Calculated properties

In experiments on bulk Co (A1, Fm-3m), the band gap is 0 eV (metallic, no gap). According to PBEsol, the (001) surface of cobalt metal (Co) [Fm-3m, cubic] (19.1 Å film) has a computed electronic band gap of 0.0 eV.
At the PBEsol level, a slab model of the (001) surface of strontia (SrO) (about 13 Å thick, with Co for the outermost Sr) shows a computed electronic band gap of 0.0 eV.
According to r2SCAN, CdAgAsO4 [Cmcm, orthorhombic] has a computed electronic band gap of 0.6 eV.
According to HSE06@PBE, Mg2SnSiN4 [I-4] has a computed electronic band gap of 3.4 eV.
According to PBE, the zirconium tin oxide ZrSnO4 [P2_1/c, monoclinic] has a computed electronic band gap of 2.8 eV.
As measured, bulk Mg2Si (Fm-3m) has a band gap of 0.79 eV. According to HSE06, the (110) surface of beta-dimagnesium silicide (9.0 Å film) has a computed electronic band gap of 1.0 eV.
Experimentally, Zn0.75Cd0.25O (alloy, P63mc) has a band gap of 2.46 eV (film, near-band-edge luminescence). At the PBE level, ordered Zn0.75Cd0.25O [P-43m, cubic] shows a computed electronic band gap of 0.3 eV.
As measured, GaTe0.5Se0.5 (alloy, monoclinic, C2/m) has a band gap of 1.8 eV (nanostructure, photoluminescence). According to HSE06@PBE, a 2D sheet of ordered GaTe0.5Se0.5 [R3m, rhombohedral] (1 layer) has a computed electronic band gap of 1.9 eV.
According to HSE06, YSc5N6 [C2/m] has a computed electronic band gap of 1.0 eV.
According to r²SCAN+rVV10, the cobalt platinum silicide CoPtSi4 [R-3m, rhombohedral] has a computed electronic band gap of 0.0 eV.
At the LDA level, the (100) surface of LiMnAs [P4/nmm] (5.7 Å film) (remark: not the ground state) shows a computed electronic band gap of 0.0 eV.
At the PBE0@PBE level, a slab model of the (11-20) surface of KO3Br (about 12 Å thick, with Se for the outermost O) shows a computed electronic band gap of 4.2 eV.
At the HSE06@PBE level, sodium bismuth tetrafluoride (NaBiF4) [R-3m, rhombohedral] shows a computed electronic band gap of 6.0 eV.
At the HSE06@PBE level, the (010) surface of barium lanthanum tantalum oxide Ba2LaTaO6 [C2/m, monoclinic] (6.1 Å film) shows a computed electronic band gap of 3.7 eV.
In experiments on Ga0.25Al0.75N (alloy, wurtzite, P63mc), the band gap is 5.25 eV (film, 300 K, deep-UV photoluminescence). According to HSE06@PBE, ordered Ga0.25Al0.75N [Pm, monoclinic] has a computed electronic band gap of 4.9 eV.
In the lab, PtS2 (P-3m1) shows an optical gap of 1.6 eV (nanostructure, 1 layer). According to PBE+D3(BJ), a 2D sheet of platinum(IV) sulfide (PtS2) [P-3m1, trigonal] (2 layers) has a computed electronic band gap of 0.7 eV.
In the lab, bulk CoAl (Pm-3m) shows a band gap of 0 eV (metallic, no gap). At the PBEsol level, the (110) surface of B2 CoAl [Pm-3m] (10.1 Å film) shows a computed electronic band gap of 0.0 eV.
Experiment gives MoSSe (P3m1) an optical gap of 1.68 eV (film, 1 layer, photoluminescence). According to HSE06@PBE, a sheet of MoSSe [Pnma] (2 layers) has a computed electronic band gap of 1.7 eV.
According to HSE06@PBE, the (10-10) surface of caesium hexafluorozirconate (Cs2ZrF6) [P-3m1, trigonal] (21.4 Å film) has a computed electronic band gap of 8.5 eV.
As measured, bulk ZrSi2 (Cmcm) has a band gap of 0 eV (metallic, no gap). According to PBE+rVV10L, the (001) surface of zirconium disilicide (ZrSi2) [Cmcm, orthorhombic] (5.5 Å film) has a computed electronic band gap of 0.0 eV.
Experiment gives InSb (F-43m) a band gap of 0.18 eV (zincblende, 298 K). At the r²SCAN+rVV10 level, indium(III) antimonide-I shows a computed electronic band gap of 0.0 eV.
At the PBE+D3(BJ) level, the (100) surface of AgCuIn4 intermetallic [I422, tetragonal] (6.9 Å film) shows a computed electronic band gap of 0.0 eV.
In the lab, W0.5Mo0.5Se2 (monolayer, P63/mmc) shows an optical gap of 1.65 eV (monolayer, 12 K, photoluminescence). At the GLLB-SC level, a 2D sheet of ordered W0.5Mo0.5Se2 [Pmma, orthorhombic] (1 layer) shows a computed electronic band gap of 2.1 eV.
According to PBE+D3(BJ), the (11-20) surface of GaBAs2 [R3m, rhombohedral] (3.7 Å film) has a computed electronic band gap of 1.4 eV.
According to HSE06@PBE, ordered WSe1.5S0.5 [Cm, monoclinic] has a computed electronic band gap of 1.4 eV.
According to HSE03, In2CS [P3m1, trigonal] has a computed electronic band gap of 0.3 eV.
At the HSE06@PBE level, a 2D sheet of Sn3S2Se4 [R3, rhombohedral] (1 layer) shows a computed electronic band gap of 1.7 eV.
At the rev-vdW-DF2 level, ordered AlP0.5As0.5 [R3m, rhombohedral] shows a computed electronic band gap of 1.4 eV.
At the GLLB-SC level, the (100) surface of ZrOSe [P4/nmm, tetragonal] (3.6 Å film) shows a computed electronic band gap of 2.7 eV.
In experiments on bulk MgSiN2 (Pna21), the band gap is 5.6 eV (X-ray emission and absorption). At the HSE06@PBE level, the (110) surface of chalcopyrite magnesium silicon nitride (8.1 Å film) shows a computed electronic band gap of 3.8 eV.
In the lab, GeO2 (P3221) shows a band gap of 6.6 eV (hexagonal, quartz type). At the r2SCAN level, alpha-quartz germanium oxide [P3_221, trigonal] shows a computed electronic band gap of 4.2 eV.
At the PBE+U level, the sodium lithium copper chloride Na2LiCu3Cl6 [P31m, trigonal] shows a computed electronic band gap of 2.3 eV.